Calculated properties

When the tetragonal VIr(101) surface (thickness t = 8.7 Å) is calculated with MS-PBEl, the calculated E_gap is 0.00 eV.
When Se incorporated on the Te sublattice in NaAu3TiTe4 (P-43m) (dopant: Se, 25%) is calculated with TASK, the calculated largest energy gap near the Fermi level is 1.129 eV and the calculated E_gap (HOMO-LUMO) is 1.129 eV.
When LaSc5Zn4 (P4/mmm) is calculated with BEEF-vdW, the electronic DOS in a window of about ±0.2 eV centered on the Fermi energy is 1.123 states/eV per atom.
We ran GGA-PBEsol on the ordered AlAs0.4Sb0.6(010) surface (Cm) (thickness t = 8.4 Å) and found that its surface energy is 0.65 J m⁻².
When MoWCoNi2Si4 (Cm) is calculated with r2SCAN meta-GGA, the W–neighbour distance averaged over the 9 closest atoms is 2.586 Å and the Mo–neighbour distance averaged over the 9 closest atoms is 2.591 Å.
We ran BEEF-vdW on a neutral Ag vacancy (next to 8 Ag, 2 Al and 2 Cu) in Ag6Cu5Al (Amm2) (36-atom cell) and found that its electronic DOS in a window of about ±0.4 eV centered on the Fermi energy is 0.309 states/eV per atom.
We ran r2SCAN meta-GGA on BeCu2Cl4 (I-42m) and found that its volume is 20.0 Å³ per atom.
When Na2InRhSe4 (P2/m) is calculated with r2SCAN meta-GGA, the excess enthalpy over a mechanical mixture of R-3m NaRhSe2 and R-3m NaInSe2 is 19.79 meV/atom.
We ran r2SCAN meta-GGA on the LaPd4Ge2(001) surface (P42/mnm) (thickness t = 7.9 Å) and found that its electronic DOS in a window of about ±0.2 eV centered on the Fermi energy is 0.747 states/eV per atom.
When hexagonal TbH3O3 (P63/m) is calculated with GGA-PBEsol, the net magnetization is 0.86 Bohr magnetons per atom. As measured, it has a net moment of 1.29 μB/atom (along c, by magnetisation measurements, on a single crystal).
We ran r²SCAN+SOC on SrMgSc2Au4 (R-3m) and found that its electronic DOS in a window of about ±0.4 eV centered on the Fermi energy is 0.544 states/eV per atom.
We ran HSE06+D3(BJ) on Ta substituting for Ga in β-GaS (P63/mmc) (1 in 16) and found that its calculated E_gap (HOMO-LUMO) is 0.728 eV, its net spin magnetization integrated over the cell is 2 Bohr magnetons and its maximum site-projected spin moment is 1.150 Bohr magnetons.
We ran r2SCAN meta-GGA on the Y2NiF8(110) surface (C2/m) (thickness t = 16.5 Å) and found that its surface energy is 1.13 J m⁻².
When a nanosheet of UB2O6 (uranyl metaborate) is calculated with HISS, the calculated largest energy gap near the Fermi level is 6.273 eV and the calculated E_gap (HOMO-LUMO) is 6.273 eV.
When CaNiAgGe (P4/nmm) is calculated with GGA-PBEsol, the electronic DOS in a window of about ±0.4 eV centered on the Fermi energy is 0.598 states/eV per atom.
When the Y3Pd2Zn(10-10) surface (P-3m1) (thickness t = 8.5 Å) is calculated with HISS, the calculated E_gap is 0.00 eV.
When the (010) surface of AgCu3Au4Sn4 (C2/m) (19.6 Å film) is calculated with SG4 (remark: doubtful: the k-mesh, or the interpolation on it, may be too coarse), the electronic DOS in a window of about ±0.2 eV centered on the Fermi energy is 0.432 states/eV per atom.
We ran r²SCAN+D3(BJ) on Hf4PtS10 (C2/m) and found that its harmonic mean of the directional hole effective masses is 0.892 m_e.
When Fr9BiSb2 (Immm) is calculated with GGA-PBEsol, the volume is 50.0 Å³ per atom.
When AlNbO4 (aluminium niobate) (C2/c) is calculated with WC, the calculated smallest direct gap is 2.744 eV.
When Ni incorporated on the Pt sublattice (next to 2 Cu and 10 Pt) in Pt8Cu (I4/mmm) (dopant: Ni, 12.5%) is calculated with rev-vdW-DF2 (remark: doubtful), the net spin magnetization integrated over the cell is 0.417 Bohr magnetons.
When Rb2Li2ThO4 (C2/m) is calculated with DD-RSH-CAM, the calculated largest energy gap near the Fermi level is 6.920 eV and the calculated E_gap (HOMO-LUMO) is 6.920 eV.
We ran PET-OMat-S (machine-learned potential) on YbPdPb (P-62m) and found that its volume is 22.4 Å³ per atom.
We ran r²SCAN+SOC on a neutral vacancy on the Ge sublattice in Ti3TaGe2Si6 (C222) (cell size N_atoms = 24) and found that its electronic DOS in a window of about ±0.4 eV centered on the Fermi energy is 0.406 states/eV per atom.
When BaLaVO4 (Cmcm) is calculated with MACE-MPA-0 (machine-learned potential), the volume is 14.8 Å³ per atom.
When a (010) film of Sc6SiSe5 (about 12 Å thick ({110} on the underlying cubic axes), with Fe for the outermost Sc) is calculated with GGA-PBEsol, the electronic DOS in a window of about ±0.2 eV centered on the Fermi energy is 0.446 states/eV per atom, the spin polarization near EF is -65.21 % and the maximum site-projected spin moment is 2.698 Bohr magnetons.
When the (010) surface of Nb3Pd (Cmmm) (8.7 Å film) is calculated with TASK, the electronic DOS in a window of about ±0.2 eV centered on the Fermi energy is 0.910 states/eV per atom.
When a neutral vacancy on the Fe sublattice (site 2 of 2) in LiFeO3 (P1) (cell size N_atoms = 30) is calculated with GGA-PBEsol (remark: not the ground state), the net spin magnetization integrated over the cell is 10 Bohr magnetons and the maximum site-projected spin moment is 1.834 Bohr magnetons.
We ran r²SCAN+SOC on Hf incorporated on the Sb sublattice (6-fold site) in Sb4Te3 (R-3m) (1 of 16 replaced) (remark: doubtful: it includes the strain energy of another functional's geometry) and found that its substitutional energy is -1.62 eV.
When MoTa2AlC3 (Cm) is calculated with GGA-PBEsol, the volume is 11.4 Å³ per atom.
When W incorporated on the Co sublattice in Mn2CoAl (F-43m) (1 of 8 replaced) is calculated with PBEsol+DMFT, the highest long-lived on-site d-electron moment in the paramagnetic (PM) phase is 3.243 Bohr magnetons and the highest instantaneous on-site magnetic moment of the d electrons is 3.477 Bohr magnetons.
We ran GGA-PBEsol on the (110) surface of Cu2HgSiSe2Te2 (Fmm2) (8.9 Å film) and found that its electronic DOS in a window of about ±0.2 eV centered on the Fermi energy is 0.597 states/eV per atom.